Within HSEsol, Ba₂SnGe (Amm2) is found to have a calculated VBM–CBM gap of 0.0 eV. Nb₄S₃Se₅ (P3m1) (-2.4% uniaxial strain along [1-100]) was studied in HSE06+D3(BJ), where its calculated VBM–CBM gap equals 0.0 eV. η-Mn3N2 (I4/mmm) was studied in PBEsol+SOC, where its calculated VBM–CBM gap equals 0.0 eV. 4H-ZnS (P63mc) was studied in evGW@r2SCAN, where its calculated VBM–CBM gap equals 4.1 eV. In experiments on ZnS (P63mc), the band gap is 3.85 eV (4H). Within HISS, Ti₃NbGa₂N₂ (P3m1) is found to have a calculated VBM–CBM gap of 0.0 eV. VRuTaO₆ (P4₂nm) was studied in HLE17, where its calculated VBM–CBM gap equals 0.0 eV. Ga6AlAsSb6 (Imm2) (+1% uniaxial strain along [100]) was studied in r2SCAN+SOC, where its calculated VBM–CBM gap equals 0.4 eV. NbMo₂Cu (P4/mmm) was studied in DFT (PBEsol), where its calculated VBM–CBM gap equals 0.0 eV. CuAl₃ (C2/m) was studied in HSE12s+SOC, where its calculated VBM–CBM gap equals 0.0 eV. Within hybrid DFT (HSE06), Cs₂Na₂Mg₄As₃P (I4mm) is found to have a calculated VBM–CBM gap of 1.5 eV. CsRbGeCl₄ (I4mm) was studied in DFT (r2SCAN), where its calculated VBM–CBM gap equals 1.8 eV. Within DFT (r2SCAN), Y₅LuN₆ (C2/m) is found to have a calculated VBM–CBM gap of 0.5 eV. SnSi₃O₈ (Pmmm) (on the lattice of GeSi3O8) was studied in DFT (LDA), where its calculated VBM–CBM gap equals 4.5 eV. Within DFT (PBEsol), LiO (P-62m) (at 9 GPa) is found to have a calculated VBM–CBM gap of 1.9 eV. Experimentally, LiO (P63/mmc) at ambient pressure has an optical gap of 3.0 eV (powder, 295 K, UV/Vis diffuse reflectance). hexagonal CrSi₂ (-1.5% biaxial strain in the (0001) plane, other dimensions held) was studied in revM11, where its calculated VBM–CBM gap equals 6.1 eV. In experiments on unstrained CrSi2 (C40 hexagonal, P6222), the band gap is 0.35 eV (indirect). Within hybrid DFT (HSE06), PtTe₂ (P-3m1) (-1% uniaxial strain along [11-20]) is found to have a calculated VBM–CBM gap of 0.0 eV. In experiments on PtTe2 (1T monolayer, P-3m1), the band gap is 0.51 eV (monolayer, film, scanning tunneling spectroscopy).